First-principles data

With HSE06, we obtain for Al4InN7Sc2 in R3m, rhombohedral ((0001) plane strained biaxially by -2%) a computed electronic band gap of 2.58 eV. With LDA, we obtain for Hf3Pt in Pm-3n, cubic (lattice parameters set to Ti3Pt values) a computed electronic band gap of 0.00 eV. Calculations on Ag2In3SnZr2 in Fmmm, orthorhombic with HISS yield a computed electronic band gap of 0.00 eV. With r2SCAN, we obtain for Cr2GeMo in Ama2, orthorhombic (ε_biax = -3% in the (010) plane, all other strains zero) a computed electronic band gap of 0.00 eV. Calculations on C5H3Cl2N in Fmm2 with optB88-vdW yield a computed electronic band gap of 3.59 eV. With r²SCAN+SOC, we obtain for Al2CLa2Ru2 in C2/m, monoclinic a computed electronic band gap of 0.00 eV. Calculations on MgTiNi4 in F-43m (on the lattice of MgZrNi4) with PBEsol yield a computed electronic band gap of 0.00 eV. With r2SCAN, we obtain for Ga3InPSb3 in Amm2, orthorhombic ((100) plane strained biaxially by +3%) a computed electronic band gap of 0.00 eV. With PBEsol, we obtain for BaMn4P4Y in P4/mmm, tetragonal (P = 6 GPa) a computed electronic band gap of 0.00 eV. Calculations on PtSe3TaTe in Cm, monoclinic ((100) plane strained biaxially by +2%) with rev-vdW-DF2 yield a computed electronic band gap of 0.00 eV. Calculations on titanium monoboride in Pnma, orthorhombic (+4.5% axial strain along [100] at fixed cross-section) with BEEF-vdW yield a computed electronic band gap of 0.00 eV. When unstrained TiB (Pnma) is measured, the band gap is 0 eV (a metal, no gap). With vdW-DF-C09, we obtain for MoNb2Se2Te4 in P3m1, trigonal a computed electronic band gap of 0.00 eV. Calculations on CrZn12 in Im-3, cubic with HSE12s (remark: not the ground state) yield a computed electronic band gap of 0.00 eV. With HSE06+D3(BJ), we obtain for 2H-tantalum disulphide ((0001) plane strained biaxially by +0.5%) a computed electronic band gap of 0.00 eV. With DD-RSH-CAM, we obtain for rubidium lead trichloride in R-3c, rhombohedral a computed electronic band gap of 4.42 eV. With GW (G0W0@r²SCAN), we obtain for GeIBr2 in C2/m (at 3 GPa) a computed electronic band gap of 3.98 eV. With HSE06+D3(BJ), we obtain for GaSbSe2Te in P3m1 a computed electronic band gap of 0.00 eV. Calculations on Ag3MnSe4 in I-42m, tetragonal (ferromagnetic (001) sheets with alternating magnetization) with PBEsol yield a computed electronic band gap of 0.00 eV. Calculations on MnMo7 in P4/mmm, tetragonal (ε_biax = +1.6% in the (100) plane, all other strains zero) with PBEsol+DMFT yield a computed electronic band gap of 0.00 eV. Calculations on In7N4PSb2 in R3m, rhombohedral with HSE06 yield a computed electronic band gap of 0.00 eV. With r2SCAN, we obtain for Hf2NiSbTi4 in Pm, monoclinic ((100) plane strained biaxially by -1.6%) a computed electronic band gap of 0.00 eV. With MVS, we obtain for C49 zirconium disilicide a computed electronic band gap of 0.00 eV. When it is measured, the band gap is 0 eV (metallic, no gap). Calculations on Cl6CsInPb in P312, trigonal (ε_biax = +1.5% in the (0001) plane, all other strains zero) with HSE06 yield a computed electronic band gap of 4.65 eV. Calculations on ThCr2Si2-type As2BaRu2 in I4/mmm, tetragonal (lattice parameters set to BaMn2As2 values) with LDA (VWN) yield a computed electronic band gap of 0.00 eV. As measured, unstrained As2BaRu2 (I4/mmm) has a band gap of 0 eV (a metal, no gap). Calculations on orthorhombic tridymite (silicon(IV) oxide) in C2221, orthorhombic with TPSS yield a computed electronic band gap of 5.89 eV. When SiO2 (quartz, P3121) is measured, the band gap is 9.0 eV (approximate). Calculations on Sr2Ca2PBiO in I4mm with HSE06 yield a computed electronic band gap of 1.53 eV. Calculations on VTi2NbO8 in Cmm2 with PBEsol yield a computed electronic band gap of 0.00 eV. With HSE06, we obtain for BaNaBiTe3 in P21/m a computed electronic band gap of 1.12 eV. With HISS, we obtain for C14H18Au2Cl4N2 in C2/m a computed electronic band gap of 3.04 eV. With CAM-B3LYP, we obtain for Cd3Mg3S2Se4 in P3m1, trigonal (-3% axial strain along [11-20] at fixed cross-section) a computed electronic band gap of 4.86 eV. Calculations on FeNiPtRh in Pmmm, orthorhombic with PBEsol+DMFT yield a computed electronic band gap of 0.00 eV. With DD-PBE0, we obtain for KCdCrBr6 in P312 (+1% biaxial strain in the (0001) plane, other dimensions held) a computed electronic band gap of 4.14 eV.